HfPtSe4 (space group P2/m) by r2SCAN+rVV10 (remark: doubtful: the gap is so narrow that the bands may be inverted) → electron effective mass m* 0.34 m₀
platinum disulfide (PtS2) (space group P-3m1), +1.6% biaxial strain in the (0001) plane by PBE+D3(BJ) (remark: without LO-TO splitting) → maximum zone-center phonon frequency (no LO-TO splitting) 327 1/cm [experiment: PtS2 (P-3m1): highest zone-centre phonon 343 cm⁻¹ (film, Raman)]